[DFT-HSE06] Zr15Hf4LuLiO39 (space group P1): calculated lowest direct bandgap = 2.13 eV
[DFT-r2SCAN] NpHO (space group R-3m), (0001) surface (remark: on (0001), next to Np): energy barrier for dissociating gaseous H2 on the surface (r²SCAN) = 1.61 eV, DFT-r2SCAN energy of side-by-side H2 dissociation products = 0.89 eV, energy of the H2 dissociation transition state with the r2SCAN functional = 1.61 eV
[r2SCAN+rVV10] CdCu2SiSe2S2 (space group C2): magnetic moment = 0.00 μB/atom
[DFT-r2SCAN] ZrY5N6 (space group C2/m), neutral vacant N site, in the nitrogen-rich limit: energy of formation = 4.30 eV
[DFT-r2SCAN] La2GeSi3 (space group Imm2): mass per unit volume = 5.38 g/cm3, decomposition energy (negative if stable) = 15 meV/atom, cohesive energy per atom = 5.00 eV per atom, density of states at the Fermi level = 0.47 per eV per atom
[r2SCAN+rVV10] Pb4Ca2SrS7 (space group C2/m): magnetic moment = 0.00 μB/atom
[r2SCAN+rVV10] CsLuO2 (space group P63/mmc), (0001) surface: semilocal ionisation potential IP = E_vac − EV = 1.67 eV, semi-local DFT electron affinity (EA) = -1.30 eV
[DFT-r2SCAN] Ni2NaSbAs2 (space group P6_3/mmc): G-modulus = 22 GPa, Young's modulus (Y) = 58 GPa
[BEEF-vdW] SnBa3O5 (space group P4/mmm), O self-interstitial: Eb of one added O atom = 0.27 eV, relaxation volume of one O interstitial = 11.7 Å³, net spin moment change of the simulation cell after inserting one oxygen atom = 0.00 μB
[DFT-HSE06] RbNa2LiSc4O8 (space group R3m): formation enthalpy = -2.93 eV per atom
[DFT-r2SCAN] HfSiTe (space group P4/nmm): volume = 23.0 Å^3/atom [experimental value: volume = 21.84 Å³/atom (diffraction)]
[DFT-PBEsol] Zr3Pb2C2 (space group R-3m): bulk modulus B = 115 GPa
[DFT-r2SCAN] Cr5B4 (space group Immm): volume = 8.7 Å^3/atom
[DFT-r2SCAN] PbTlTa2Hf4B8 (space group Pmm2): volume = 13.4 Å^3/atom
[DFT-HSE06] Ac2FeAlO6 (space group Fm-3m): volume = 11.9 Å^3/atom
[DFT-r2SCAN] LaBa2O3 (space group Immm): volume = 19.6 Å^3/atom
[DFT-r2SCAN] Cu3BiAg3O8 (space group C2/m): formation enthalpy = -0.54 eV per atom
[r2SCAN+rVV10] rock-salt CaO (space group Fm-3m): formation enthalpy = -3.29 eV per atom [experimental value: formation enthalpy = -635.5 kJ/mol (cubic, 293 K)]
[DFT-r2SCAN] Ru2Ge3 (space group P-4c2): volume = 15.3 Å^3/atom [experimental value: volume = 14.76 Å³/atom (diffraction)]
[DFT-r2SCAN] NbHfKN3 (space group P4/nmm): volume = 14.7 Å^3/atom
[r2SCAN+rVV10] Ca7Ge2S6 (space group R-3m): volume = 23.0 Å^3/atom
[DFT-HSE06] Bi2Pb2O4Se (space group I4/mmm): calculated band gap Eg = 1.39 eV
[DFT-r2SCAN] Ga15Si2N15 (space group R3m): volume = 11.8 Å^3/atom
[r2SCAN+rVV10] 3R-moly disulfide (space group R3m): volume = 18.0 Å^3/atom [experimental value: volume = 17.61 Å³/atom (diffraction)]
[the study of doping limits (r2SCAN, against HSE06's band edges)] LaRbO2 (space group R-3m): VBM-referenced Fermi energy at the hole-doping limit = 0.87 eV, CBM energy minus n-type Fermi-level pinning energy = 0.84 eV
[DFT-r2SCAN] Al4MgCaC4 (space group P-3m1): volume = 12.2 Å^3/atom
[DFT-r2SCAN] Tc2MoB (space group Cmcm): magnetic moment = 0.00 μB/atom
[r2SCAN+rVV10] InSb-IV (space group Cmcm): calculated band gap Eg = 0.00 eV [experimental value: InSb (cubic, F-43m): band gap = 0.18 eV (300 K)]
[r2SCAN+U] AlFeLi2O4 (space group Pc), (010) surface: surface energy per unit area = 1.43 J/m²
[DFT-r2SCAN] Sr11P6O2 (space group C2): decomposition energy (negative if stable) = 49 meV/atom
[the study of adsorption in HSE06+D4 (starting from r2SCAN's structures)] Ag5Cl (space group P-3m1), (0001) surface: hydrogen adsorption energy E_ads at the HSE06-D4 level = 0.03 eV, adsorption energy E_ads of CO calculated using HSE06 with the D4 dispersion correction = -0.24 eV, HSE06+D4 adsorption energy difference ΔE_H* − ΔE_CO* = 0.27 eV
[r2SCAN+U] GaInFeO4 (space group P2/m): bulk modulus B = 172 GPa